Computed values

We ran DFT (PBEsol) on ordered Mo₀.₅W₀.₅SSe (P3m1, trigonal) and found that its theoretical smallest direct gap is 1.453 eV. In experiments on Mo0.5W0.5SSe (alloy, P63/mmc), the optical gap is 1.74 eV (nanostructure, UV-Vis absorbance). We ran r2SCAN+D3(BJ) on vacancy-ordered double perovskite Cs₂SnCl₆ and found that its theoretical smallest direct gap is 3.131 eV. In the lab, Cs2SnCl6 (Fm-3m) shows an optical gap of 4.39 eV (powder, UV-vis absorption edge). When a nanosheet of HfS₂ (+0.75% uniaxial strain in its plane, at right angles to a shortest lattice vector) is calculated with DFT (PBE), the theoretical smallest direct gap is 2.117 eV. When ZrPtS4 (P2/m) (-3% biaxial strain in the (100) plane) is calculated with hybrid DFT (HSE06), the theoretical smallest direct gap is 1.432 eV. When ordered Mg₀.₂₅Zn₀.₇₅O (Cm, monoclinic) is calculated with HSEsol, the theoretical smallest direct gap is 2.945 eV. When Mg0.25Zn0.75O (alloy, P63mc) is measured, the band gap is 3.83 eV (film, optical absorption). When Na3Li2F5 (I4/mmm) is calculated with DFT (PBE), the theoretical smallest direct gap is 6.195 eV. When Ga2InN3 (P-3m1) is calculated with hybrid DFT (HSE06), the theoretical smallest direct gap is 2.608 eV. When SrTiO3 (P4mm) is calculated with GW (G0W0@PBE), the theoretical smallest direct gap is 3.937 eV. In the lab, SrTiO3 (cubic perovskite, Pm-3m) shows a smallest direct gap of 3.77 eV (single crystal, 300 K, spectroscopic ellipsometry).